titanium platinum boride Ti2Pt6B in Fm-3m, cubic; DFT-r2SCAN; net magnetization: 0.31 Bohr magnetons per atom
calcium chromium niobium oxide Ca2CrNbO6 in C2/m, monoclinic; DFT-PBEsol; net magnetization: 0.30 Bohr magnetons per atom
L10 FeNi in P4/mmm, tetragonal, -2.4% uniaxial strain along [001]; PBEsol+SOC; net magnetization: 1.61 Bohr magnetons per atom; vs experimental value: unstrained Fe0.5Ni0.5 (alloy, Fm-3m): saturation moment per atom = 1.65 μB (magnetisation)
TaFeTe2 in P3m1, spins up-up-down; DFT (LDA); net magnetization: 0.06 Bohr magnetons per atom